DFT results

Calculations on rhombohedral Ba3Sc4O9 (R-3m) (start: r²SCAN) with G0W0 from r2SCAN yield a lowest direct QP gap from one-shot GW starting from r2SCAN of 5.65 eV and a G₀W₀/r²SCAN gap difference Eg(direct) − Eg(fundamental) of 0.30 eV. With G0W0 from r2SCAN, we obtain for orthorhombic SiHCl3 (Pnma) (start: r²SCAN) a lowest direct QP gap from one-shot GW starting from r2SCAN of 9.83 eV and a G₀W₀/r²SCAN gap difference Eg(direct) − Eg(fundamental) of 0.03 eV. Calculations on monoclinic AgCoP2Se6 (C2/c) with G0W0 from r2SCAN yield a lowest direct QP gap from one-shot GW starting from r2SCAN of 1.59 eV and a G₀W₀/r²SCAN gap difference Eg(direct) − Eg(fundamental) of 0.05 eV. Calculations on vaterite LuBO3 (C2/c) (start: r²SCAN) with G0W0 from r2SCAN yield a lowest direct QP gap from one-shot GW starting from r2SCAN of 8.34 eV and a G₀W₀/r²SCAN gap difference Eg(direct) − Eg(fundamental) of 0.10 eV. With G0W0 from r2SCAN, we obtain for orthorhombic Na2GeO3 (Cmc21) (start: r²SCAN) a lowest direct QP gap from one-shot GW starting from r2SCAN of 6.58 eV and a G₀W₀/r²SCAN gap difference Eg(direct) − Eg(fundamental) of 0.25 eV. Calculations on Cs2TeF6 (Fm-3m) with G0W0 from r2SCAN yield a lowest direct QP gap from one-shot GW starting from r2SCAN of 7.57 eV and a G₀W₀/r²SCAN gap difference Eg(direct) − Eg(fundamental) of 0.12 eV. With G0W0 from r2SCAN, we obtain for Lu2MgSe4 (Fd-3m) a lowest direct QP gap from one-shot GW starting from r2SCAN of 3.06 eV and a G₀W₀/r²SCAN gap difference Eg(direct) − Eg(fundamental) of 0.00 eV. With G0W0 from r2SCAN, we obtain for CsAg2AuTe2 (P-1) (start: r²SCAN) a lowest direct QP gap from one-shot GW starting from r2SCAN of 1.74 eV and a G₀W₀/r²SCAN gap difference Eg(direct) − Eg(fundamental) of 0.12 eV. Calculations on LiBO2 (I-42d) with G0W0 from r2SCAN yield a lowest direct QP gap from one-shot GW starting from r2SCAN of 10.92 eV and a G₀W₀/r²SCAN gap difference Eg(direct) − Eg(fundamental) of 0.09 eV. Measurements on LiBO2 (P21/c) find an optical gap of 7.56 eV (vacuum-UV transmission cutoff). Calculations on orthorhombic MgTa2S4 (Pmma) (start: r²SCAN) with G0W0 from r2SCAN yield a lowest direct QP gap from one-shot GW starting from r2SCAN of 1.39 eV and a G₀W₀/r²SCAN gap difference Eg(direct) − Eg(fundamental) of 0.69 eV. Calculations on rhombohedral Rb4BeP2 (R-3m) (start: r²SCAN) with G0W0 from r2SCAN yield a lowest direct QP gap from one-shot GW starting from r2SCAN of 2.39 eV and a G₀W₀/r²SCAN gap difference Eg(direct) − Eg(fundamental) of 0.15 eV. Calculations on KZnP (P63/mmc) (start: r²SCAN) with G0W0 from r2SCAN yield a lowest direct QP gap from one-shot GW starting from r2SCAN of 1.94 eV and a G₀W₀/r²SCAN gap difference Eg(direct) − Eg(fundamental) of 0.00 eV. Calculations on rhombohedral CsLuZn3Se5 (R3m) with G0W0 from r2SCAN yield a lowest direct QP gap from one-shot GW starting from r2SCAN of 3.03 eV and a G₀W₀/r²SCAN gap difference Eg(direct) − Eg(fundamental) of 0.00 eV. With G0W0 from r2SCAN, we obtain for monoclinic BPO4 (Pc) a lowest direct QP gap from one-shot GW starting from r2SCAN of 11.15 eV and a G₀W₀/r²SCAN gap difference Eg(direct) − Eg(fundamental) of 0.23 eV. With G0W0 from r2SCAN, we obtain for monoclinic Zn3PCl3 (Pm) a lowest direct QP gap from one-shot GW starting from r2SCAN of 3.33 eV and a G₀W₀/r²SCAN gap difference Eg(direct) − Eg(fundamental) of 0.00 eV. Calculations on K2MgSc2S5 (R3m) (start: r²SCAN) with G0W0 from r2SCAN yield a lowest direct QP gap from one-shot GW starting from r2SCAN of 3.64 eV and a G₀W₀/r²SCAN gap difference Eg(direct) − Eg(fundamental) of 0.68 eV.